Computed values

At the MACE-MPA-0 (machine-learned potential) level, S substituting for P in hexagonal Li3P (P63/mmc) (1 in 6) shows a substitution energy of -1.40 eV.
According to DFT (LDA), the point defect Ga_Sn in SnGeBr2I2 (P2/m, monoclinic) (1 out of 4) (remark: doubtful: it includes the strain energy of another functional's geometry) has a substitution energy of 0.65 eV.
According to PBE+D3, the (0001) face of hcp copper (P63/mmc, hexagonal) (film thickness 6.2 Å) (remark: doubtful) has a density of states within about 0.2 eV of the Fermi level of 0.290 states/eV per atom.
According to SevenNet-0 (machine-learned potential), the point defect Pt_Si^{0} in PtPdSi (I-4m2, tetragonal) (+3% biaxial (001) strain, 24-atom supercell, elemental reference states) has a defect formation energy of 3.05 eV.
At the DFT-PBE level, the (110) face of austenite (iron) (film thickness 7.4 Å) shows a density of states within about 0.2 eV of the Fermi level of 1.396 states/eV per atom, a spin polarisation near the Fermi level of -1.88 % and a largest spin moment on one atom of 2.830 μB.
At the DFT-PBE level, the point defect Ga_Ge (site 2 of 5) in ordered Ge2.5Si2.5C (Pm, monoclinic) (1 out of 20) shows a theoretical gap between filled and empty levels of 0.000 eV.
According to PBE+D3, the (11-20) face of hexagonal indium(III) nitride (film thickness 3.6 Å) (remark: doubtful: it includes the strain energy of another functional's geometry) has a surface energy of 1.26 J/m².
According to DFT-PBE, the (010) face of CoNi2Al3 (Cmmm, orthorhombic) (film thickness 6.1 Å) has a work function of 4.86 eV.
According to PBE+D3, ordered ZnS0.8Se0.2 (R3m, rhombohedral) (remark: doubtful: it includes the strain energy of another functional's geometry) has an energy of formation of -0.84 eV per atom.
According to rev-vdW-DF2, TlInAl2Br8 (P-1, triclinic) has a mean distance from In to its 6 nearest neighbours of 3.322 Å.
According to PET-OMat-S+D3(BJ) (machine-learned potential), Sb2SeTe2 (R3m, rhombohedral) has a volume of 29.8 Å³ per atom. Measurements on Sb2SeTe2 (R-3m) find a volume of 30.32 Å³/atom (302 K, diffraction).
At the DFT-PBEsol level, the point defect As_P (site 2 of 2) in ordered AlP0.5Sb0.5 (Ima2, orthorhombic) (1 out of 8) (remark: doubtful: it includes the strain energy of another functional's geometry) shows a substitution energy of 0.17 eV.